According to rVV10, C4H12Br4FeAs in F-43m has a lowest optical phonon frequency at Γ (imaginary shown as negative) of 15.03 cm-1.
At the SevenNet-l3i5 (machine-learned potential) level, tetragonal CrCo12Sn3 in P4/mmm shows a formation energy from the elements of 0.03 eV/atom.
At the r²SCAN level, B19 TiPd shows a longest center-to-vertex distance in the Ti coordination polyhedron of 3.027 Å.
According to r²SCAN, rhombohedral Ir3PtMn in R3m (pressurized to 2.5 GPa) has a D(E) averaged from about 0.2 eV below to about 0.2 eV above E_F of 0.955 states/eV per atom, a near-E_F spin polarization of 8.77 % and a highest spin magnetic moment among all atomic sites of 3.591 μB.
At the r²SCAN level, monoclinic calcium wolframate (CaWO4) in P2/c shows a cell volume per atom of 12.9 Å^3/atom. In experiments on CaWO4 (I41/a), the volume is 13.04 Å³/atom (298 K, diffraction).
According to r²SCAN, monoclinic Na2ScBiSe2S2 in P2/m has a cell volume per atom of 23.5 Å^3/atom.
At the BEEF-vdW level, orthorhombic tungsten monoboride (uniaxial [010] strain of +1.6%) shows a D(E) averaged from about 0.2 eV below to about 0.2 eV above E_F of 0.429 states/eV per atom, a mean Fermi velocity ⟨v_F⟩ of 6.332 10⁵ m/s, an E_strain of 2.641 meV atom⁻¹ and a uniaxial stress (tension positive) of 4.660 GPa.
At the HSE06+D3 level, beta-KrF2 in P42/mnm (at 8 GPa) shows a lowest optical phonon frequency at Γ (imaginary shown as negative) of 39.84 cm-1.
At the r²SCAN level, rhombohedral Mg2In3GaO8 in R-3m shows a calculated bandgap energy of 2.65 eV.
According to LAK, orthorhombic CaFeN3 in Cmcm has a D(E) averaged from about 0.2 eV below to about 0.2 eV above E_F of 0.598 states/eV per atom.
At the r²SCAN level, tetragonal BaSr2Ca3 in P4/mmm (biaxial ε_∥ = -2%, (100) plane) shows a D(E) averaged from about 0.2 eV below to about 0.2 eV above E_F of 1.372 states/eV per atom, an E_strain of -0.339 meV atom⁻¹ and a mean in-plane stress σ_∥ (positive = tensile) of -0.011 GPa.
At the r²SCAN level, orthorhombic Sc3SbIn2F14 in Imm2 (pressurized to 20 GPa) shows an a-axis lattice constant of 6.342 Å, a unit-cell parameter b of 7.875 Å, a c of 10.17 Å, a density of 4.919 g/cm³, a nearest-neighbor distance averaged over all atoms of 2.064 Å and a shortest bond length from F to its first coordination sphere of 1.931 Å.
At the PBEsol level, tetragonal BeZnO2 in I-42d shows a formation energy from the elements of -2.13 eV/atom.
According to PBEsol, monoclinic Ba3HfZr2Sb6 in C2/m has an incompressibility of 54 GPa.
According to PET-OMAD-S (machine-learned potential), orthorhombic Cu2CdSnSe3Te in Amm2 has a G_VRH of 18.77 GPa, an aggregate Young's modulus Y (VRH) of 50.65 GPa, a maximum zone-centre phonon frequency ω_max of the modelled cell of 219.3 cm-1, an energy per atom referenced to the Cm atomic arrangement of 6.303 meV atom⁻¹, a ν (Hill average) of 0.349 and a polycrystalline longitudinal sound velocity of 3.701 km/s.
According to r²SCAN, Rh5Pt3 in I-4m2 has a density of 15.91 g/cm³, a nearest-neighbor distance averaged over all atoms of 2.707 Å, an a-axis lattice constant of 3.855 Å, a c of 15.45 Å and an average nearest-neighbor distance at the 12-coordinate Rh site of 2.725 Å.